We ran PET-MAD-S 1.6 (machine-learned potential) on Al2AsSb (P3m1) and found that its formation energy from the elements is -0.39 eV/atom.
We ran r²SCAN on RbNiI3 (P63/mmc) and found that its net magnetization is 0.40 μB/atom.
When cotunnite-type ZrO2 is calculated with GGA-PBEsol, the D_calc is 6.858 g/cm3, the average nearest-neighbor distance is 2.144 Å, the a-axis length is 5.553 Å, the b lattice parameter is 3.320 Å, the unit-cell parameter c is 6.473 Å and the mean first-shell distance at the O site is 2.355 Å. As measured, ZrO2 (phase not stated) has a density of 6.1 g/cm³ (ceramic, hot isostatically pressed).
We ran GGA-PBE on ordered PbS0.4Se0.6 (R-3m) and found that its V/N is 28.8 A^3/atom.
When NbHfGe2O8 (P-4m2) (3 GPa) is calculated with MACE-MPA-0 (machine-learned potential), the V/N is 10.5 A^3/atom.
When CoPtOSe (R3m) is calculated with GGA-PBEsol (remark: doubtful), the density of states within about 0.2 eV of the Fermi energy is 0.498 states/eV per atom and the average Fermi velocity is 2.803 10⁵ m/s.
We ran MACE-MPA-0+D3(BJ) (machine-learned potential) on BiSb3Se3Te3 (R3m) (ε_biax = +0.8% in the (001) plane) and found that its strain-induced change in total energy is 0.717 meV/atom and its mean in-plane stress (negative in compression) is 0.480 GPa.
When HgMg3SeTe3 (R3m) is calculated with PET-OMat-S (machine-learned potential), the lowest zone-centre optic mode frequency (negative when imaginary) is 21.53 1/cm.
When Ag2TaNbO6 (R3) is calculated with r²SCAN (remark: doubtful), the reciprocal of the direction-averaged inverse hole effective mass is 2.168 m_0.
We ran WC on cubic CrKF3 and found that its density of states within about 0.2 eV of the Fermi energy is 0.183 states/eV per atom, its spin polarisation of the electronic states near the Fermi level is 100 % and its max. atomic spin moment ms is 3.176 Bohr magnetons. When CrKF3 (monoclinic perovskite (I112/m), C2/m) is measured, the ordered moment is 3.34 μB (for Cr, 10 K, neutron powder diffraction).
When rutile SnO2 is calculated with GGA-PBE, the calculated band gap is 0.99 eV. Experiment gives it a band gap of 3.5 eV (approximate).
We ran GGA-PBE on AgPSe2 (C2/m) and found that its formation energy from the elements is -0.03 eV/atom.